Formula & Space group & Case & expt. & Method & Result \\
\hline
indium(I) chloride(210) & Fm$\bar{3}$m, no. 225 & - & - & r2SCAN+rVV10 & surface energy per unit area 0.12 J m⁻² \\
W5Si3-type pentavanadium trisilicide & - & - & shear modulus = 101 GPa, Young's modulus = 257 GPa (D8m) & DFT-r2SCAN & shear modulus of elasticity 130 GPa; elastic modulus (E) 323 GPa \\
Mg$_6$WO$_8$ & Cmmm, no. 65 & - & - & DFT-r2SCAN & calculated Kane energy parameter of the lowest vertical band-to-band transition 0.00 eV \\
Al$_{20}$Si$_4$P$_{15}$ & Pmma, no. 51 & - & - & DFT-r2SCAN & net magnetic moment μ 0.00 μB per atom \\
Cs$_2$GeH$_3$ & P3m1, no. 156 & - & - & DFT-r2SCAN & minimum principal-axis plasma energy ħω_p,min 0.30 eV; plasma frequency anisotropy ω$_p$,mid/ω$_p$,max along the principal axes 1; solar absorptance of a flat surface 78 %; visible light transmittance of a film 200 nm thick 36 %; localised surface plasmon Q factor (−ε$_1$/ε$_2$) for 555 nm light 0.00; optical reflectivity at a wavelength of 555 nm 2 % \\
V$_3$O$_7$F & Pmmn, no. 59 & - & - & DFT-HSE06 & calculated electronic band gap 4.17 eV \\
Na$_2$LiMg$_2$In$_3$ & P$\bar{4}$m2, no. 115 & spin-orbit: if heavy & - & phonons alone in r2SCAN, at 300 K & resistivity due to phonon scattering at 300 K, calculated with the r2SCAN functional and any correction for spin-orbit interaction 36.39 μΩ·cm; electron mean free path λ at 300 K (r2SCAN, with any SOC correction) 11.5 nm \\
scandium metaphosphate & Cc, no. 9 & - & ScP3O9 (I-43d): volume = 14.24 Å³/atom (diffraction) & DFT-r2SCAN & volume 13.3 A^3/atom \\
VWO$_4$ & C2/m, no. 12 & - & - & r2SCAN+U & net magnetic moment μ 0.00 μB per atom \\
ZnGaAsS & Pmm2, no. 25 & - & - & DFT-r2SCAN & shear modulus of elasticity 40 GPa; elastic modulus (E) 100 GPa \\
BPH$_6$(211) & Pmn2$_1$, no. 31 & - & - & r2SCAN+rVV10 & surface energy per unit area 0.18 J m⁻² \\
KLiC$_2$ & Pnma, no. 62 & - & - & r2SCAN+rVV10 & scattering efficiency S of the strongest band at Raman shifts from 1800 to 2800 cm⁻¹ 252.3 10⁻⁹ per cm and steradian \\